Simulation summary

r²SCAN run on AlMgSr (space group Imm2, no. 44) finished: formation energy = -0.15 eV per atom
r²SCAN run on Lu₂Ni₉Zn₈ (space group R3̄m, no. 166) finished: formation energy = -0.33 eV per atom
r²SCAN run on rock-salt CsBr (space group Fm-3m) finished: formation energy = -2.02 eV per atom [measured: CsBr (Pm-3m): formation enthalpy = -97.64 kcal/mol (298 K)]
r²SCAN run on hexagonal La₂O₂S, spin-paired calculation finished: formation energy = -3.46 eV per atom [measured: La2O2S (P-3m1): formation enthalpy = -3.573 eV/atom (powder, average of compiled experimental values)]
PBE run on Mg₂Pb (space group Fm3̄m, no. 225) finished: formation energy = -0.06 eV per atom [measured: formation enthalpy = -52.72 kJ/mol (antifluorite, 300 K)]
r2SCAN+rVV10 run on Al₂PbTe₄ (space group Cccm, no. 66) finished: formation energy = -0.51 eV per atom
PBE run on Ni₃O₄ (space group Fd3̄m, no. 227) finished: formation energy = -0.81 eV per atom
r²SCAN run on H₁₂Li₅Pt₂ (space group C2, no. 5) finished: formation energy = -0.36 eV per atom
r²SCAN run on BaCo₂Ga₂ (space group I4/mmm, no. 139) finished: formation energy = -0.11 eV per atom
r²SCAN run on B₂GeHfNb₄ (space group I4/mcm, no. 140) finished: formation energy = -0.57 eV per atom
PBE run on BaCeN2 (space group P63/mmc) finished: formation energy = -1.04 eV per atom
r²SCAN run on Cu₄Na₂Te₃ (space group P3̄m1, no. 164) finished: formation energy = -0.25 eV per atom
r2SCAN+rVV10 run on Cs₂GaI₃Te (space group Amm2, no. 38) finished: formation energy = -1.15 eV per atom
r²SCAN run on Zn2(BO3)(OH) (space group P21) finished: formation energy = -1.84 eV per atom [measured: formation enthalpy = -3030 kJ/mol for Zn4B2H2O8 (powder, solution calorimetry in hydrochloric acid)]
PBE run on CoCuS₄ (space group P2₁/c, no. 14) finished: formation energy = -0.24 eV per atom
HSE06 run on Ba4Lu2Hf4O15 (space group P21) finished: formation energy = -3.45 eV per atom
r²SCAN run on NaAuO2 (space group Pmma) finished: formation energy = -0.85 eV per atom
r²SCAN run on AsCs₂InTe (space group Ima2, no. 46) finished: formation energy = -0.85 eV per atom
r2SCAN+rVV10 run on orthorhombic InO₄V finished: formation energy = -2.31 eV per atom
r²SCAN run on B₂Cl₉Li₃ (space group P2₁, no. 4) finished: formation energy = -1.50 eV per atom
r²SCAN run on BaLu2O4 (space group Cmcm) finished: formation energy = -3.53 eV per atom
r²SCAN run on matlockite-type FIPb finished: formation energy = -1.67 eV per atom
r²SCAN run on CsKTl2F6 (space group Fm-3m) finished: formation energy = -2.32 eV per atom
r²SCAN run on MnFeCo4AlSi (space group P4/mmm) finished: formation energy = -0.43 eV per atom
r2SCAN+rVV10 run on CdAs (space group P42/mnm) finished: formation energy = -0.12 eV per atom
r²SCAN run on ClFe₃O₆Sr₂ (space group P4̄2₁m, no. 113) finished: formation energy = -2.21 eV per atom
PBE run on C₄F₇Gd₇Na₂ (space group R3̄m, no. 166) finished: formation energy = -1.96 eV per atom
r²SCAN run on AgCa₃O₆Ru (space group R3̄c, no. 167) finished: formation energy = -2.19 eV per atom
HSEsol run on CsInSnCl6 (space group P21/c) finished: formation energy = -1.43 eV per atom
r²SCAN run on F₃LiPr₂S₂ (space group Immm, no. 71) finished: formation energy = -3.22 eV per atom
HSE06+D3 run on AgCuF₆Tl₂ (space group Fm3̄m, no. 225) finished: formation energy = -1.59 eV per atom
r²SCAN run on CoNi3B2 (space group Fmm2) finished: formation energy = -0.24 eV per atom